Simulation summary

PET-OMat-S (machine-learned potential) gives NbRu4Zn2Ge (space group P4/mmm) (remark: without LO-TO splitting) a highest Γ-point phonon frequency of 251 1/cm.
r²SCAN+D3(BJ) gives BaBi2O4 (space group C2/m) (remark: without LO-TO splitting) a highest Γ-point phonon frequency of 665 1/cm.
HSE12s gives Nb3MoRu2 (space group P4/mmm) (remark: without LO-TO splitting) a highest Γ-point phonon frequency of 273 1/cm.
r2SCAN gives BaAuO2 (space group C2/m) (remark: without LO-TO splitting) a highest Γ-point phonon frequency of 593 1/cm.
MACE-MPA-0+D3(BJ) (machine-learned potential) gives ordered In0.75Al0.25As0.5Sb0.5 (space group P3m1) (remark: without LO-TO splitting) a highest Γ-point phonon frequency of 318 1/cm.
PBEsol predicts that TlSbF4 (space group C2) (-2% biaxial strain in the (001) plane) (remark: doubtful: it relaxed to a cell whose proportions differ from the given one's by over 8%; without LO-TO splitting) has a highest Γ-point phonon frequency of 462 1/cm.
PET-MAD-S 1.6 (machine-learned potential) gives Al3NP2 (space group P-4m2) (remark: without LO-TO splitting) a highest Γ-point phonon frequency of 618 1/cm.
PBEsol predicts that InAl2B2N5 (space group Imm2) (+3% uniaxial strain along [001], other dimensions held) (remark: without LO-TO splitting) has a highest Γ-point phonon frequency of 910 1/cm.
MACE-MPA-0 (machine-learned potential) predicts that LaNi4In (space group F-43m) (remark: without LO-TO splitting) has a highest Γ-point phonon frequency of 230 1/cm.
PET-OMAD-S (machine-learned potential) gives Ca3Cu2 (space group Immm) (remark: without LO-TO splitting) a highest Γ-point phonon frequency of 190 1/cm.
HSE12s gives TaAlB4 (space group P6/mmm) (remark: without LO-TO splitting) a highest Γ-point phonon frequency of 1009 1/cm.
r2SCAN gives MnRuP4 (space group P2/m) (in the MnRuAs4 lattice) (remark: doubtful; without LO-TO splitting) a highest Γ-point phonon frequency of 378 1/cm.
PBEsol predicts that CaIn2O4 (space group Cmcm) (+1.5% equibiaxial strain in (100), other strain components zero) (remark: without LO-TO splitting) has a highest Γ-point phonon frequency of 579 1/cm.
r2SCAN gives Ba3Sr3As2PBr3 (space group Cm) ((010) biaxial strain, ε = +1.2%) (remark: without LO-TO splitting) a highest Γ-point phonon frequency of 217 1/cm.
r2SCAN gives MgS (space group R3m) (remark: without LO-TO splitting) a highest Γ-point phonon frequency of 424 1/cm. When MgS (Fm-3m) is measured, the highest zone-centre phonon is 240 cm⁻¹ (infrared spectroscopy).
PET-OMat-S (machine-learned potential) predicts that CaMg2P2 (space group P-3m1) (-3.6% axial strain in the [0001] direction) (remark: without LO-TO splitting) has a highest Γ-point phonon frequency of 315 1/cm.